First-principles data

In3Ga2N4As (space group I-4m2, no. 119) | PET-OMat-S (machine-learned potential) (remark: without LO-TO splitting) | highest zone-center phonon frequency 537 cm⁻¹
tricobalt nitride (Co3N) (space group P6322, no. 182), -0.8% biaxial strain in the (10-10) plane | SevenNet-l3i5 (machine-learned potential) | volume 9.8 Å³ per atom
ZrGe2Si3N8 (space group Pm, no. 6) | MACE-MPA-0 (machine-learned potential) | volume 12.3 Å³ per atom
BaMg2Si2O7 (space group C2/c, no. 15), -1% uniaxial strain along [100] | PBEsol (remark: doubtful) | hole mass (harmonic mean over directions) 5.982 m_e
LiAg2Cl3 (space group Cmmm) | PBEsol (remark: doubtful: it relaxed to a cell whose proportions differ from the given one's by over 8%) | mean electronic relative permittivity 4.634 | onset of strong absorption (10 per μm) 3.481 eV | reflectance at 589 nm 15.80 % | refractive index at 589 nm 2.320 | extinction coefficient at 589 nm 0.000 | refractive index at 193 nm 1.980
tungsten trisulfide (WS3) (space group P21/c, no. 14) | r2SCAN | calculated band gap 1.09 eV
triuranium octoxide (U3O8) (space group Cmmm, no. 65), started as C222 | rVV10+U | volume 15.9 Å³ per atom [lab value: U3O8 (C222): volume 15.08 Å³/atom (diffraction)]
ZnAl2GeN4 (space group Pm), on the lattice of ZnAl2SnN4 | HSE06@PBE | calculated smallest direct gap 2.468 eV
K2Li4SbAs (space group Pmm2), +2.25% biaxial strain in the (001) plane | PBEsol+D3(BJ) | volume 23.3 Å³ per atom
K2CuAgHf2S6 (space group Amm2, no. 38) | r2SCAN | onset of strong absorption (10 per μm) 2.558 eV | reflectance at 589 nm 25.69 % | refractive index at 589 nm 3.050 | extinction coefficient at 589 nm 0.128 | refractive index at 193 nm 2.347 | extinction coefficient at 193 nm 1.483
rubidium oxide (Rb2O) (space group Pnma, no. 62) | HSE06 | calculated band gap 3.28 eV
Ti-Mo compound Ti3Mo (space group Imma, no. 74) | PET-MAD-S 1.6 (machine-learned potential) (remark: doubtful: it relaxed to a cell whose proportions differ from the given one's by over 8%; without LO-TO splitting) | highest zone-center phonon frequency 277 cm⁻¹
InGaAl2Sb4 (indium gallium aluminum antimonide) (space group P222, no. 16), +3.38% shear strain between [010] and [100] | HSE06 | calculated band gap 0.00 eV
SnPTe3 (space group P21/m), on the lattice of SnAsTe3 | r2SCAN | mean distance to the nearest neighbour 2.770 Å | mean distance from the P site to its 6 nearest neighbours 2.887 Å
CsMg3ZnPAs2 (space group Pmm2) | QSGW | calculated band gap 2.16 eV
C16H8F6O6S2 (space group P-1, no. 2), at 6 GPa | r2SCAN+D4 (remark: doubtful: the cell isn't fully relaxed) | volume 9.0 Å³ per atom [lab value: C16H8F6O6S2 (P-1) at ambient pressure: volume 11.34 Å³/atom (100 K, diffraction)]